Calculated properties

DFT-PBE gives Ag3TeS3Cl in #160 a mean atomic volume of 25.8 A^3/atom.
DFT-PBEsol gives Zn4SSeTe2 in #8 a mean atomic volume of 24.3 A^3/atom.
DFT-PBEsol gives PbGe in #156 a mean atomic volume of 26.4 A^3/atom.
PET-MAD-S 1.6 (machine-learned potential) predicts that AlGaS3 in #12 has a mean atomic volume of 19.0 A^3/atom.
MACE-MPA-0 (machine-learned potential) gives In2AlScO6 in #146 a mean atomic volume of 11.7 A^3/atom.
Experimentally, SnSe2 (P-3m1) has a volume of 25.64 Å³/atom (diffraction). rVV10 gives 1T-SnSe2 in P-3m1 a mean atomic volume of 27.0 A^3/atom.
SevenNet-0 (machine-learned potential) gives RuIr in P-6m2 a mean atomic volume of 14.3 A^3/atom.
DFT-PBEsol predicts that AgCuI2 in #115 has a mean atomic volume of 29.7 A^3/atom.
DFT-PBE gives VMgNaO4 in #63 a mean atomic volume of 12.3 A^3/atom.
SevenNet-l3i5 (machine-learned potential) predicts that Sn4Ni3Co3Te3S in #8 has a mean atomic volume of 18.9 A^3/atom.
MACE-MPA-0 (machine-learned potential) gives ZnCd4MgO6 in #8 a mean atomic volume of 12.4 A^3/atom.
PET-OMat-S+D3(BJ) (machine-learned potential) gives GaAlCdSe4 in #5 a mean atomic volume of 25.4 A^3/atom.
Measurements on Nb2O5 (C2/c) find a volume of 11.91 Å³/atom (diffraction). DFT-r2SCAN gives Nb2O5 in #55 a mean atomic volume of 17.1 A^3/atom.
PBE+D3(BJ) gives MoTaS4 in #12 a mean atomic volume of 18.0 A^3/atom.
DFT-PBEsol gives Al2GaAs3 in #119 a mean atomic volume of 22.9 A^3/atom.
PET-OMat-S (machine-learned potential) predicts that Pd2GeSi in #31 has a mean atomic volume of 15.8 A^3/atom.